Computed values

PbLuCuS3 (Cmcm); rev-vdW-DF2; enthalpy of formation -1.16 eV/atom
Fe3Ti2O8 (C2/m); DFT (r2SCAN); largest atomic magnetic moment 3.92 μ_B; magnetic polarization J 0.00 T; energy of the lowest non-ferromagnetic order relative to the ferromagnetic state -11 meV per magnetic atom
CsK2Au3Bi2 (R-3m); r²SCAN+rVV10; average volume per atom 31.9 Å3/atom
Ba2SrTi3O9 (Cmc21); DFT (r2SCAN); enthalpy of formation -3.40 eV/atom
CaPtSc2O5 (Cmcm); DFT (r2SCAN); enthalpy of formation -2.69 eV/atom
PbSb2Te4 (R-3m); r²SCAN+rVV10; bulk modulus 33 GPa
Li2CaAs2 (I4/mmm); DFT (r2SCAN); calculated band gap E_g 0.00 eV
powellite (calcium molybdate); DFT (r2SCAN); bulk modulus 85 GPa; vs experimental value: bulk modulus = 82 GPa (high-pressure X-ray diffraction)
CaMnO3 (Pnma); r²SCAN+rVV10; largest atomic magnetic moment 2.40 μ_B; magnetic polarization J 0.00 T; energy of the lowest non-ferromagnetic order relative to the ferromagnetic state -45 meV per magnetic atom; vs experimental value: ordered moment = 2.7 μB (perovskite, for Mn, 97% of Mn as Mn4+)
LiMn3CrO8 (R3m), transition: Curie; DFT (r2SCAN); energy of the spin-disordered state relative to the magnetically ordered state -1 meV per spin; local magnetic moment ratio m_disordered/m_ordered 98 %; change in pressure from ordered to disordered local moments -0.7 GPa
LaMg2H7 (P41212); DFT (r2SCAN); magnetization M 0.00 Bohr magnetons per atom
Cu2SiSe3 (Cmc2_1); HSEsol; calculated band gap E_g 1.80 eV